Calculated properties

ordered Ba0.5Ca0.5Se [P63/mmc], with the lattice vectors of BaCaS2 / HSE06+BSE / refractive index at 589 nm including excitonic effects: 2.672
CsLiSe [P4/nmm] / HSE06+BSE / refractive index at 589 nm including excitonic effects: 2.305
MgGeN2 (magnesium germanium nitride) [I-42d], -2.4% isotropic strain within the (110) plane / HSE06+BSE / refractive index at 589 nm including excitonic effects: 2.310
cubic perovskite cesium magnesium trichloride / G0W0+BSE / refractive index at 589 nm including excitonic effects: 1.743
NaSrAlH6 [F-43m], +4.5% shear strain between [001] and [110] / HSE06+BSE / refractive index at 589 nm including excitonic effects: 2.161
ordered Sr0.5Ba0.5O [I41/amd] / HSE06+BSE / refractive index at 589 nm including excitonic effects: 1.999
Ruddlesden-Popper Ba2ZrO4 [I4/mmm], at 12 GPa / HSE06+BSE / refractive index at 589 nm including excitonic effects: 2.180
ZnAl2O4 spinel [Fd-3m], -3% biaxial strain in the (110) plane, other dimensions held / HSE06+BSE / refractive index at 589 nm including excitonic effects: 1.809 [observed: unstrained ZnAl2O4 (Fd-3m): refractive index = 1.805 (at 589 nm)]
PbTa2O6 (lead metatantalate) [P4/mmm] / HSE06+BSE / refractive index at 589 nm including excitonic effects: 2.513
Al2B3N5 [Imm2], -1% isotropic strain within the (001) plane / HSE06+BSE / refractive index at 589 nm including excitonic effects: 2.185
ordered Sc0.25In0.25Al0.5N [P2/m], under 6 GPa / HSE06+BSE / refractive index at 589 nm including excitonic effects: 2.658
ordered NaIn0.5Ga0.5S2 [I-4] / G0W0+BSE / refractive index at 589 nm including excitonic effects: 2.314
MgB2GeN4 [I-42m], under uniaxial strain of -2.4% in the [100] direction / G0W0+BSE / refractive index at 589 nm including excitonic effects: 2.291
CsLiZnO2 [P3m1] / HSE06+BSE / refractive index at 589 nm including excitonic effects: 2.108
Li2SiSe3 [Cc] / HSE06+BSE / refractive index at 589 nm including excitonic effects: 2.567
zinc-blende BP [F-43m], -0.8% uniaxial strain along [001] / HSE06+BSE / refractive index at 589 nm including excitonic effects: 3.222 [observed: unstrained BP (F-43m): refractive index = 2.98 (single crystal, Brewster angle at 778 nm)]
BiGaO3 (bismuth gallium oxide) [R3c] / HSE06+BSE / refractive index at 589 nm including excitonic effects: 2.572
ordered Ga0.25Al0.75N [P-4m2], +2% isotropic strain within the (100) plane / G0W0+BSE / refractive index at 589 nm including excitonic effects: 2.269
NaLiMgSe2 (sodium lithium magnesium selenide) [P3m1] / HSE06+BSE / refractive index at 589 nm including excitonic effects: 2.428
6H-silicon carbide [P63mc], +1.6% isotropic strain within the (0001) plane / G0W0+BSE / refractive index at 589 nm including excitonic effects: 2.631 [observed: unstrained SiC (α, 6H, P63mc): refractive index = 2.67]
CsK2I3 [P-3m1] / HSE06+BSE / refractive index at 589 nm including excitonic effects: 1.928
MgCaSeS [Amm2] / HSE06+BSE / refractive index at 589 nm including excitonic effects: 2.494
ordered Rb0.5K0.5Br [Fm-3m] / HSE06+BSE / refractive index at 589 nm including excitonic effects: 1.871
Sr2GeO4 (strontium orthogermanate) [P21/m] / HSE06+BSE / refractive index at 589 nm including excitonic effects: 1.879
Ca2Sn3O8 (calcium tin oxide) [C2/m], +2% strain along the [010] axis, no transverse cell relaxation / HSE06+BSE / refractive index at 589 nm including excitonic effects: 1.958
Cd2K2F4BrCl [I4mm] / HSE06+BSE / refractive index at 589 nm including excitonic effects: 1.737
ordered Ge0.5Si0.5O2 [Cmmm], -3% biaxial strain parallel to (001), zero out-of-plane strain / HSE06+BSE / refractive index at 589 nm including excitonic effects: 1.894
zinc-blende BeSe [F-43m], +2.25% shear strain between [001] and [110] / HSE06+BSE / refractive index at 589 nm including excitonic effects: 2.637
Li6Br2I3Cl [P1] / G0W0+BSE / refractive index at 589 nm including excitonic effects: 1.867
monoclinic hafnia, under uniaxial strain of +1% in the [001] direction / G0W0+BSE / refractive index at 589 nm including excitonic effects: 2.170 [observed: HfO2 (monoclinic, P21/c): refractive index = 1.89 (film, at 630 nm, sputtered 180 min, 780 nm thick, spectrophotometry)]
ordered Sn0.5Si0.5O2 [Cmmm], +2% strain along the [001] axis, no transverse cell relaxation / HSE06+BSE / refractive index at 589 nm including excitonic effects: 1.976
Sr2KO6I [R-3], +1.5% isotropic strain within the (11-20) plane / HSE06+BSE / refractive index at 589 nm including excitonic effects: 1.879